Au4Ta7V (space group I4mm, No. 107) by HSE06 hybrid DFT → mean atomic volume 17.3 Å3/atom
Fe3N4Ni (space group P-43m, No. 215) by rSCAN → mean atomic volume 9.4 Å3/atom
indium nitride (space group P42/mnm, No. 136), under biaxial strain of -0.5% in the (001) plane by DFT (PBEsol) → mean atomic volume 16.0 Å3/atom; vs experiment: unstrained InN (P63mc): volume = 15.39 Å³/atom (diffraction)
Cd3S4Se4Zn5 (space group P3m1, No. 156), P = 2 GPa by PET-OMAD-S (machine-learned potential) → mean atomic volume 22.1 Å3/atom
Ru7V6 (space group R-3m, No. 166), under uniaxial strain of -1.5% in the [0001] direction by PET-OMat-S (machine-learned potential) → mean atomic volume 13.6 Å3/atom
CrF6Tl2 (space group P-3m1, No. 164) by TM (remark: doubtful: the cell isn't fully relaxed) → mean atomic volume 14.7 Å3/atom
Np (space group P4/nmm), +1.2% biaxial strain in the (001) plane by r2SCAN meta-GGA → mean atomic volume 18.4 Å3/atom; vs experiment: unstrained Np (Pnma): volume = 19.22 Å³/atom (diffraction)
Al6AsN5 (space group R3, No. 146) by r2SCAN meta-GGA → mean atomic volume 12.0 Å3/atom
FePd2Ni5 (space group I4/mmm), at 1.5 GPa by BEEF-vdW → mean atomic volume 12.3 Å3/atom
As2In3P (space group Imm2, No. 44) by r2SCAN meta-GGA → mean atomic volume 27.5 Å3/atom
Ge3Ir2Ni2Si (space group Pm, No. 6), under biaxial strain of +1.5% in the (010) plane by DFT-LDA → mean atomic volume 14.0 Å3/atom
Co6Ni3Ti2W (space group R3m, No. 160) by EAM (force field) → mean atomic volume 12.4 Å3/atom
CdPb6S7 (space group I4/mmm, No. 139) by r2SCAN meta-GGA → mean atomic volume 26.0 Å3/atom
SbBr3 (space group P-31m) by r2SCAN+rVV10 → mean atomic volume 33.4 Å3/atom; vs experiment: SbBr3 (P212121): volume = 34.39 Å³/atom (diffraction)
AlGaZn8 (space group C2/m, No. 12) by r2SCAN meta-GGA → mean atomic volume 14.8 Å3/atom
CoCuRu2Ti4 (space group Amm2, No. 38) by DFT (PBEsol) → mean atomic volume 13.7 Å3/atom
GeHf3N (space group Cmcm, No. 63), under biaxial strain of -0.8% in the (100) plane by DFT (PBEsol) → mean atomic volume 15.7 Å3/atom
CoNiPt (space group P3m1, No. 156) by HSE06 hybrid DFT → mean atomic volume 13.2 Å3/atom
BaCa3O4 (space group Cmmm) by r2SCAN meta-GGA → mean atomic volume 15.8 Å3/atom
CsRbNaYCl6 (space group F-43m) by MACE-MPA-0 (machine-learned potential) → mean atomic volume 31.9 Å3/atom
LaMnSbO6 (space group P312), +2% biaxial strain in the (0001) plane by PET-OMat-S (machine-learned potential) → mean atomic volume 13.8 Å3/atom
CdI3 (space group C2, No. 5) by PET-MAD-S 1.6 (machine-learned potential) → mean atomic volume 44.8 Å3/atom
Au8Ag (space group I4/mmm), +1% uniaxial strain along [110] by EAM (force field) → mean atomic volume 17.2 Å3/atom
Al4ScTa2 (space group I4/mmm, No. 139) by r2SCAN meta-GGA → mean atomic volume 17.6 Å3/atom